- Ba3Bi2 intermetallic in No. 62, temperature: 300, bands: hse06, carriers: holes, doping: 19: AMSET without the carriers' screening of phonons (r2SCAN's bands fitted to HSE06's, with spin-orbit coupling) μh (AMSET, 300 K) 47 cm²/Vs, AMSET hole mobility along the second-best axis at 300 K 23 cm²/Vs, fraction of hole scattering due to polar phonons in the pure crystal at 300 K 98 %, hole POP scattering rate at 300 K (undoped crystal) 87.3 per ps, μh (p = 10¹⁹ cm⁻³, 300 K, AMSET) 38 cm²/Vs, AMSET-predicted p-type electrical conductivity at a carrier density of 10¹⁹ cm⁻³ and T = 300 K 61 S/cm
- Ag2 Ge1 Mg1 Te4 in No. 121, temperature: 300, bands: hse06, carriers: holes, doping: 19: AMSET without the carriers' screening of phonons (r2SCAN's bands fitted to HSE06's, with spin-orbit coupling) μh (AMSET, 300 K) 190 cm²/Vs, AMSET hole mobility along the second-best axis at 300 K 214 cm²/Vs, fraction of hole scattering due to polar phonons in the pure crystal at 300 K 95 %, hole POP scattering rate at 300 K (undoped crystal) 19.5 per ps, μh (p = 10¹⁹ cm⁻³, 300 K, AMSET) 87 cm²/Vs, AMSET-predicted p-type electrical conductivity at a carrier density of 10¹⁹ cm⁻³ and T = 300 K 139 S/cm
- Ag2CdSnSe4 in I-4, temperature: 300, bands: hse06, carriers: holes, doping: 19: AMSET without the carriers' screening of phonons (r2SCAN's bands fitted to HSE06's, with spin-orbit coupling) μh (AMSET, 300 K) 47 cm²/Vs, AMSET hole mobility along the second-best axis at 300 K 38 cm²/Vs, fraction of hole scattering due to polar phonons in the pure crystal at 300 K 91 %, hole POP scattering rate at 300 K (undoped crystal) 51.4 per ps, μh (p = 10¹⁹ cm⁻³, 300 K, AMSET) 31 cm²/Vs, AMSET-predicted p-type electrical conductivity at a carrier density of 10¹⁹ cm⁻³ and T = 300 K 50 S/cm
- orthorhombic SnS in No. 62, temperature: 300, bands: hse06, carriers: holes, doping: 19: AMSET without the carriers' screening of phonons (r2SCAN's bands fitted to HSE06's, with spin-orbit coupling) μh (AMSET, 300 K) 55 cm²/Vs, AMSET hole mobility along the second-best axis at 300 K 72 cm²/Vs, fraction of hole scattering due to polar phonons in the pure crystal at 300 K 85 %, hole POP scattering rate at 300 K (undoped crystal) 51.8 per ps, μh (p = 10¹⁹ cm⁻³, 300 K, AMSET) 42 cm²/Vs, AMSET-predicted p-type electrical conductivity at a carrier density of 10¹⁹ cm⁻³ and T = 300 K 67 S/cm [measured: hole mobility = 90 cm²/(V s) (295 K)]